Calculated properties

Compound, Space group, Functional, Result, experiment
barium tetratitanate (BaTi4O9), #59, r2SCAN+D4, lattice constant a 3.778 angstrom; cell length b 14.542 angstrom; lattice parameter c 6.306 angstrom, "a = 3.797, b = 14.532, c = 6.294 Å (X-ray powder diffraction, on the paper's own axes)"
MAX-phase chromium aluminum carbide, -, LAK, lattice constant a 2.866 angstrom; lattice parameter c 13.328 angstrom, "a = 2.86, c = 12.8 Å"
B33 ZrPd, -, SCAN, lattice constant a 3.378 angstrom; cell length b 10.363 angstrom; lattice parameter c 4.310 angstrom, -
cubic CsPbCl3, Pm-3m, revTPSS, lattice constant a 5.707 angstrom, a = 5.61 Å (cubic perovskite)
Co3Sn2S2, R-3m, optB88-vdW, lattice constant a 5.401 angstrom; lattice parameter c 13.157 angstrom, "a = 5.367, c = 13.17 Å (powder XRD)"
nickel orthoborate kotoite, -, PBE0, lattice constant a 4.453 angstrom; cell length b 5.407 angstrom; lattice parameter c 8.308 angstrom, "a = 4.459, b = 5.396, c = 8.297 Å (diffraction, on the paper's own axes)"
NH6AsO4, I-42d, optB86b-vdW, lattice constant a 7.617 angstrom; lattice parameter c 7.746 angstrom, "a = 7.694, c = 7.718 Å (tetragonal, paraelectric)"
Eu1 P2 Zn2, #164, vdW-DF-cx, lattice constant a 4.039 angstrom; lattice parameter c 6.753 angstrom, "a = 4.086, c = 7.006 Å (single crystal, 293 K, single-crystal XRD)"
monoclinic lanthanum dititanate, -, BLYP, lattice constant a 7.809 angstrom; cell length b 5.749 angstrom; lattice parameter c 13.500 angstrom; angle β between lattice vectors a and c 98.30 °, "a = 7.809, b = 5.546, c = 13.014 Å (powder diffraction, on the paper's own axes)"
C15 cerium dialuminide, -, HSEsol, lattice constant a 8.017 angstrom, "a = 8.06 Å (C15 (Cu2Mg type), diffraction)"
chalcopyrite magnesium silicon phosphide, -, r2SCAN-L, lattice constant a 5.684 angstrom; lattice parameter c 10.228 angstrom, "a = 5.72, c = 10.12 Å (chalcopyrite, 298 K)"
Cs5 P5 Se12, #81, r2SCAN+D3, lattice constant a 13.920 angstrom; lattice parameter c 7.542 angstrom, "a = 13.968, c = 7.546 Å (292 K, diffraction)"